Calculated properties

We ran r2SCAN+rVV10 on a neutral Co-on-V antisite in CaCo3V4O12 in Im-3 (40-atom cell) and found that its maximum local spin moment is 2.421 μ_B.
When a neutral vacant Ru site (Va_Ru) (site 7 of 7) in MoRu7Co2 in Cm, monoclinic (30 atoms per supercell, pure elements as reference) is calculated with r2SCAN+rVV10, the formation enthalpy is 2.45 eV.
We ran DFT-PBEsol on a (100)-oriented surface of RbCuO2 in Cmcm, orthorhombic (7.3 Å slab) and found that its EA is 3.46 eV.
We ran DFT-HSE06 on a (100)-oriented surface of LaPtPdGa2 in P4/nmm, tetragonal (4.3 Å slab) (remark: doubtful) and found that its N(E) within ~0.2 eV of E_F is 0.425 states/eV per atom.
When a neutral Ag vacancy (site 1 of 2) in Ag4Zn3 in I4/mmm (35-atom cell, Zn-rich) is calculated with DFT-PBEsol, the formation enthalpy is 0.51 eV.
We ran DFT-r2SCAN on Ca on the Zr site (Ca_Zr) (12-fold site) in Zr5Te4 in I4/m, tetragonal (1 out of 15) and found that its N(E) within ~0.4 eV of E_F is 0.666 states/eV per atom.
We ran HSE12s on the (11-20) surface of Ag3Cu2Al3 in R3m (5.7 Å film) and found that its N(E) within ~0.2 eV of E_F is 0.284 states/eV per atom.
We ran TM on Co2In3AgCu4 in Amm2, orthorhombic (remark: doubtful: it includes the strain energy of another functional's geometry) and found that its ΔH_f is 0.15 eV per atom.
We ran DFT-HSE06 on a (001)-oriented surface of TiVO4 in C2/m, monoclinic (6.2 Å slab) and found that its γ_surf is 0.60 J m-2.
We ran DFT (LDA) on BaMg2Sn2 in P4/nmm, tetragonal (remark: doubtful: it includes the strain energy of another functional's geometry) and found that its ΔH_f is -0.54 eV per atom.
When Zr4N3 in I4/mmm is calculated with DFT-PBEsol, the N(E) within ~0.4 eV of E_F is 0.477 states/eV per atom.
When V4C2PS in P-6m2, hexagonal is calculated with DFT-PBEsol, the N(E) within ~0.2 eV of E_F is 0.559 states/eV per atom, the shear modulus (VRH average) is 142.7 GPa, the E_Hill is 355.5 GPa, the second-order elastic constant C11 is 392.0 GPa, the second-order elastic constant C12 is 112.9 GPa and the second-order elastic constant C13 is 178.9 GPa.
We ran DFT-HSE06 on a (001)-oriented surface of La4Zn2O in I4/mmm, tetragonal (14.6 Å slab) (remark: doubtful: it includes the strain energy of another functional's geometry) and found that its γ_surf is 0.72 J m-2.
We ran DFT-HSE06 on Ti on the Lu site (Ti_Lu) in LuCuO2 in P63/mmc, hexagonal (1 out of 8) (remark: doubtful: it includes the strain energy of another functional's geometry) and found that its substitutional energy is 1.83 eV.
We ran DFT-r2SCAN on TaAlB in Cmcm, orthorhombic and found that its theoretical electronic band gap is 0.00 eV.
When ordered Hg0.5Zn0.5S0.5Se0.5 in Pm, monoclinic is calculated with PET-MAD-S 1.6 (machine-learned potential), the volume per atom is 24.3 Å³/atom.
We ran r2SCAN+D4 on Al2SiO5 in Pnnm, orthorhombic and found that its ΔH_f is -3.24 eV per atom. In experiments on it, the formation enthalpy is -2592 kJ/mol (298 K, NIST-JANAF thermochemical tables).
We ran DFT-r2SCAN on Ge substituting for Bi in RbInBiH in R3m (1 in 8) and found that its theoretical electronic gap between occupied and empty levels is 0.000 eV and its theoretical widest gap in the density of states around E_F is 0.313 eV.
When Cd on the Ga site (Cd_Ga) in ordered Ga0.2Al0.8P0.4As0.6 in R3m, rhombohedral (1 out of 4) is calculated with DFT-r2SCAN, the unit cell dimension a is 3.958 angstrom, the c lattice constant is 48.85 angstrom, the mean dopant-site bond length (CN = 4) is 2.570 angstrom and the relative change in mean atomic volume is 0.946 %.
We ran DFT-r2SCAN on a (010)-oriented surface of Au2Ag6Sb in Immm, orthorhombic (4.3 Å slab) and found that its γ_surf is 0.97 J m-2.
When a (010)-oriented surface of Y3RhPd2In2Sn in Amm2, orthorhombic (19.7 Å slab) is calculated with PET-OMat-S (machine-learned potential), the γ_surf is 1.20 J m-2.
When a (11-20)-oriented surface of ordered AlP0.5As0.5 in R-3m, rhombohedral (3.6 Å slab) is calculated with r2SCAN+D4, the EA is 4.27 eV.
We ran HSEsol on a (010)-cut slab of Mg5Rh6Bi (~13 Å thick ({110} of the parent cubic lattice), outermost Mg replaced by Zn) and found that its N(E) within ~0.2 eV of E_F is 0.317 states/eV per atom.
When a (100)-oriented surface of BaH2TeO2F4 in Pmn21, orthorhombic (4.1 Å slab) is calculated with DFT-HSE06, the IP is 7.73 eV.